| formula | space group | case | method | result | measured |
|---|---|---|---|---|---|
| distorted 1T-niobium(IV) telluride | - | - | MS-B86bl | average volume per atom 27.1 Å³/atom | volume 26.20 Å³/atom (diffraction) |
| Sc2Fe2CoAl | C2/m, #12 | -1% biaxial strain in the (100) plane | DFT-PBEsol | a 8.601 angstrom; lattice constant b 4.868 angstrom; unit-cell parameter c 4.852 angstrom; crystallographic density D_x 5.677 g cm⁻³; mean nearest-neighbor separation 2.560 angstrom; distance from cobalt to the closest atom in its first coordination shell 2.426 angstrom | - |
| Pt2Ag3 | I4/mmm, #139 | - | hybrid DFT (HSE06) | ΔE_f -0.01 eV per atom | - |
| Sc2TaCo | Imm2, #44 | +2% biaxial strain in the (010) plane | AM05 | average DOS within approximately ±0.2 eV of the Fermi level 0.949 states/eV per atom; mean Fermi speed 2.510 10⁵ m/s | - |
| Tl2MoBr5I | I4mm, #107 | - | DFT (LDA) | average DOS within approximately ±0.2 eV of the Fermi level 0.580 states/eV per atom; degree of spin polarisation around E_F 99.97 %; maximum local spin moment 1.585 μB | - |
| ordered TaGa0.75Al0.25 | Pmm2, #25 | +1% uniaxial strain along [001] | DFT (r2SCAN) | average DOS within approximately ±0.2 eV of the Fermi level 0.224 states/eV per atom; strain energy 1.194 meV/atom; tension-positive uniaxial stress 2.282 GPa | - |
| BaAgNiAl5 | C2/m | - | DFT (r2SCAN) | average volume per atom 19.4 Å³/atom | - |
| Ga2Al2NSb3 | P3m1, #156 | - | r2SCAN+rVV10 | average DOS within approximately ±0.2 eV of the Fermi level 0.099 states/eV per atom | - |